First-principles data

AlMg2Si2 (Immm) by r2SCAN+D3(BJ) => cell volume per atom 17.6 Å^3/atom
PbMoTiC (P6_3mc) by PBEsol => cell volume per atom 15.2 Å^3/atom
AlGa2N2Sb (P3m1) by r2SCAN => cell volume per atom 16.4 Å^3/atom
Co2V (Immm) by BEEF-vdW => cell volume per atom 11.5 Å^3/atom
Al3CuCo3W (P4mm) by r2SCAN => cell volume per atom 12.8 Å^3/atom
Re3Se2Te4 (P-6m2) by r2SCAN+rVV10 => cell volume per atom 25.1 Å^3/atom
Mo3Pt5 (P4/mmm) by r2SCAN => cell volume per atom 15.2 Å^3/atom
Ga3NbHf4 (I4/mmm) by PBEsol => cell volume per atom 18.0 Å^3/atom
C16H11BrO (P1) by rVV10 => cell volume per atom 10.2 Å^3/atom
Nb3Te2 (I4/mmm), +1.5% uniaxial strain along [110] by rev-vdW-DF2 => cell volume per atom 22.5 Å^3/atom
Ag2Sr2SeTeF2 (Cmm2) by SevenNet-0 (machine-learned potential) => cell volume per atom 22.0 Å^3/atom
In2BP2As (I-4m2) by WC => cell volume per atom 20.8 Å^3/atom
Mo3TiSSe7 (Cm), pressure: 2 GPa by r2SCAN+D3(BJ) => cell volume per atom 19.6 Å^3/atom
Co2AuSn (P4/mmm) by PET-OMat-S (machine-learned potential) => cell volume per atom 14.7 Å^3/atom
InCuMg2S4 (I-42m) by r2SCAN => cell volume per atom 21.9 Å^3/atom
CH4P2Se (P21212), at 0.5 GPa by rVV10 => cell volume per atom 15.0 Å^3/atom
GdVO4 (I41/amd), -1.6% uniaxial strain along [001] by r2SCAN => cell volume per atom 13.7 Å^3/atom [observed: unstrained GdVO4 (I41/amd): volume 13.86 Å³/atom (293 K, diffraction)]
VHfMo2N4 (R3m) by SevenNet-l3i5 (machine-learned potential) => cell volume per atom 10.2 Å^3/atom
ThCr2Si2-type Rh2BaAs2 (I4/mmm), +1% uniaxial deformation along [001] by PBEsol => cell volume per atom 20.8 Å^3/atom
Mn2LaSiGeC (P4mm) by PBEsol => cell volume per atom 13.9 Å^3/atom
Ti2Ta3V3 (Immm), at 5 GPa by PBEsol => cell volume per atom 15.2 Å^3/atom
Sc4PAsBi2 (Imma), ordered, space group C2/m, 46% unlike pairs by PET-MAD-S 1.6 (machine-learned potential) => cell volume per atom 23.0 Å^3/atom
In3Pt7 (C2/m), pressure: 2.5 GPa by PBEsol => cell volume per atom 16.0 Å^3/atom
TiPt2Al (P4/mmm), -2% biaxial strain in the (001) plane by PET-MAD-S 1.6 (machine-learned potential) => cell volume per atom 14.5 Å^3/atom